First-principles data

[DFT (PBEsol)] ScInN2 in P4/mmm, -2% biaxial strain in the (001) plane (remark: without LO-TO splitting): highest Γ-point phonon frequency = 482 cm^-1
[vdW-DF-C09] hcp Mg in #194 (remark: without LO-TO splitting): highest Γ-point phonon frequency = 261 cm^-1; vs observed: highest zone-centre phonon = 7.23 THz, or 241 cm⁻¹ (hcp, 290 K, Γ3+ mode, from force-constant fit to measured phonon data)
[DFT (PBEsol)] BeAu in Pm-3m (remark: without LO-TO splitting): highest Γ-point phonon frequency = 283 cm^-1
[PET-OMAD-S (machine-learned potential)] beta-Sn, biaxially strained by -1.6% in the (001) plane (remark: without LO-TO splitting): highest Γ-point phonon frequency = 142 cm^-1; vs observed: unstrained Sn (β-Sn, I41/amd): highest zone-centre phonon = 132.5 cm⁻¹ (Γ5 mode, neutron scattering)
[PET-OMAD-S (machine-learned potential)] hydrophilite (CaCl2) (remark: doubtful; without LO-TO splitting): highest Γ-point phonon frequency = 247 cm^-1
[PET-OMAD-S (machine-learned potential)] chalcopyrite CuGaSe2 (remark: without LO-TO splitting): highest Γ-point phonon frequency = 239 cm^-1; vs observed: highest zone-centre phonon = 257 cm⁻¹ (polarised infrared reflectivity)
[SevenNet-0 (machine-learned potential)] Al3NP2 in #156 (remark: without LO-TO splitting): highest Γ-point phonon frequency = 656 cm^-1
[DFT (PBEsol)] TaMo2 in I4/mmm (remark: without LO-TO splitting): highest Γ-point phonon frequency = 275 cm^-1
[DFT (PBEsol)] AgInNi2 in #225 (remark: without LO-TO splitting): highest Γ-point phonon frequency = 216 cm^-1
[r2SCAN meta-GGA] AlB2-type TiB2 in P6/mmm (remark: without LO-TO splitting): highest Γ-point phonon frequency = 892 cm^-1
[DFT (PBEsol)] AsB2Sb in #160, pressure: 4 GPa (remark: without LO-TO splitting): highest Γ-point phonon frequency = 700 cm^-1
[DFT (PBEsol)] PbS2Zn in #115 (remark: without LO-TO splitting): highest Γ-point phonon frequency = 282 cm^-1
[PET-OMat-S (machine-learned potential)] InAuPdSb in P3m1 (remark: without LO-TO splitting): highest Γ-point phonon frequency = 180 cm^-1
[GFN1-xTB (tight binding)] SiC in P-6m2, -1.5% biaxial strain in the (0001) plane, other dimensions held (remark: without LO-TO splitting): highest Γ-point phonon frequency = 973 cm^-1; vs observed: unstrained SiC (3-layer polytype, F-43m): highest zone-centre phonon = 795 cm⁻¹ (Raman)
[DFT (PBEsol)] NaS2Y in #166 (remark: without LO-TO splitting): highest Γ-point phonon frequency = 272 cm^-1; vs observed: highest zone-centre phonon = 279 cm⁻¹ (powder, Raman)
[DFT (PBEsol)] rock-salt ClRb in #225 (remark: without LO-TO splitting): highest Γ-point phonon frequency = 114 cm^-1; vs observed: ClRb (Fm-3m): highest zone-centre phonon = 118 cm⁻¹ (film, far-infrared transmission)
[r2SCAN+D3(BJ)-ATM] Si2Sr in #191 (remark: without LO-TO splitting): highest Γ-point phonon frequency = 435 cm^-1
[DFT (PBE)] alpha-Li2O (remark: without LO-TO splitting): highest Γ-point phonon frequency = 519 cm^-1; vs observed: highest zone-centre phonon = 520 cm⁻¹ (antifluorite, powder, Raman spectroscopy)
[DFT-LDA] MoNiTiW in #216 (remark: without LO-TO splitting): highest Γ-point phonon frequency = 258 cm^-1
[CHGNet 0.3.0 (machine-learned potential)] B2 AuZn in #221 (remark: without LO-TO splitting): highest Γ-point phonon frequency = 89 cm^-1
[PET-OMAD-S (machine-learned potential)] LuYO3 in P3m1 (remark: without LO-TO splitting): highest Γ-point phonon frequency = 486 cm^-1
[PET-OMAD-S (machine-learned potential)] ordered Zr0.25Hf0.75N in #221 (remark: without LO-TO splitting): highest Γ-point phonon frequency = 532 cm^-1
[DFT (PBEsol)] AgCaFTe in #129 (remark: without LO-TO splitting): highest Γ-point phonon frequency = 268 cm^-1
[DFT (PBEsol)] AlBN2 in R3m (remark: without LO-TO splitting): highest Γ-point phonon frequency = 1022 cm^-1
[DFT (PBEsol)] Zn2SSe in P-4m2, +4.5% biaxial strain in the (001) plane, other dimensions held (remark: without LO-TO splitting): highest Γ-point phonon frequency = 249 cm^-1
[PET-OMAD-S (machine-learned potential)] rock-salt OZn (remark: without LO-TO splitting): highest Γ-point phonon frequency = 249 cm^-1; vs observed: OZn (P63mc): highest zone-centre phonon = 551.7 cm⁻¹ (single crystal, 10 K, inelastic neutron scattering)
[SevenNet-0 (machine-learned potential)] A7 Sb, biaxially strained by +2% in the (0001) plane (remark: without LO-TO splitting): highest Γ-point phonon frequency = 127 cm^-1; vs observed: unstrained Sb (A7 (Sb-I), R-3m): highest zone-centre phonon = 149.8 cm⁻¹ (300 K, Raman spectroscopy)
[DFT-LDA] rock-salt SeY (remark: without LO-TO splitting): highest Γ-point phonon frequency = 220 cm^-1
[DFT (PBEsol)] B1 MgS, pressure: 15 GPa (remark: without LO-TO splitting): highest Γ-point phonon frequency = 343 cm^-1; vs observed: MgS (Fm-3m) at ambient pressure: highest zone-centre phonon = 240 cm⁻¹ (infrared spectroscopy)
[PET-OMAD-S+D3(BJ) (machine-learned potential)] AlAsBN in #160 (remark: without LO-TO splitting): highest Γ-point phonon frequency = 870 cm^-1
[MACE-MPA-0 (machine-learned potential)] BPSe4 in I-4 (remark: without LO-TO splitting): highest Γ-point phonon frequency = 466 cm^-1
[DFT (PBEsol)] NbTaW2 in Cmm2 (remark: without LO-TO splitting): highest Γ-point phonon frequency = 217 cm^-1